Simulation summary

Calculations on monoclinic Pt3Si ((001)-plane biaxial strain: -0.75%) with CHGNet 0.3.0 (machine-learned potential) yield a volume of 15 Å³/atom.
With TPSS, we obtain for cubic CdF3K (Pm-3m) a volume of 18 Å³/atom. Experimentally, CdF3K (Pnma) has a volume of 16.13 Å³/atom (diffraction).
Calculations on hexagonal AsAuC2Ta4 (P-6m2) ((0001)-plane biaxial strain: -1.6%) with PBEsol yield a volume of 14 Å³/atom.
With PBEsol, we obtain for hexagonal Cl3Sc (P6_3/m) a volume of 27 Å³/atom. In the lab, Cl3Sc (R-3) shows a volume of 26.11 Å³/atom (293 K, diffraction).
Calculations on monoclinic ordered AgNbSe0.5S2.5 (Cm) (at 3 GPa) with PBEsol yield a volume of 18 Å³/atom.
Calculations on tetragonal AlInTe4Zn (I-4) with r2SCAN yield a volume of 33 Å³/atom.
With PBEsol, we obtain for GaGdO3 (Cmcm) a volume of 11 Å³/atom.
Calculations on Hf4TaSe8Te2 (P3m1) with r2SCAN+rVV10 yield a volume of 26 Å³/atom.
Calculations on tetragonal P2Rh2Y (P4/nmm) with SevenNet-l3i5 (machine-learned potential) yield a volume of 16 Å³/atom.
Calculations on L12 AlPt3 with HSE06 yield a volume of 15 Å³/atom.
With PET-OMat-S (machine-learned potential), we obtain for tetragonal In2PbTe4 (I422) a volume of 36 Å³/atom.
With MACE-MPA-0 (machine-learned potential), we obtain for orthorhombic perovskite GaNdO3 a volume of 12 Å³/atom. Experiment gives GaNdO3 (Pnma) a volume of 11.44 Å³/atom (diffraction).
Calculations on trigonal GeHfO8Si2 (P3) with MACE-MPA-0 (machine-learned potential) yield a volume of 19 Å³/atom.
With HSE06, we obtain for tetragonal HfOSe (P4/nmm) ((110)-plane biaxial strain: -1.5%) a volume of 14 Å³/atom.
Calculations on hexagonal GaIrTi (P6_3/mmc) with MACE-MPA-0 (machine-learned potential) yield a volume of 15 Å³/atom.
Calculations on hexagonal ordered In0.5Al0.5Sb (P6_3mc) with rev-vdW-DF2 yield a volume of 30 Å³/atom.
Calculations on rhombohedral LaMnP2 (R-3m) with PET-OMat-S (machine-learned potential) yield a volume of 19 Å³/atom.
With r2SCAN, we obtain for cubic CoNbTaTi (F-43m) a volume of 15 Å³/atom.
Calculations on monoclinic Ba2CoHgO4 (P2/m) with PET-OMat-S (machine-learned potential) yield a volume of 24 Å³/atom.
Calculations on tetragonal AgAl4Ni3 (P-4m2) (+1.6% strain applied along the [001] axis) with EAM (force field) yield a volume of 15 Å³/atom.
Calculations on monoclinic Fe2Ni5Pd4Pt (Pm) ((001)-plane biaxial strain: +1.5%) with MACE-MPA-0 (machine-learned potential) yield a volume of 13 Å³/atom.
With SevenNet-l3i5+D3(BJ) (machine-learned potential), we obtain for monoclinic LaO4Rb2Y (P2/m) a volume of 18 Å³/atom.
Calculations on rhombohedral BaNi2Sb2Zr (R3m) with PBEsol yield a volume of 23 Å³/atom.
With PBEsol, we obtain for orthorhombic O4Rb2U (Cmmm) a volume of 23 Å³/atom.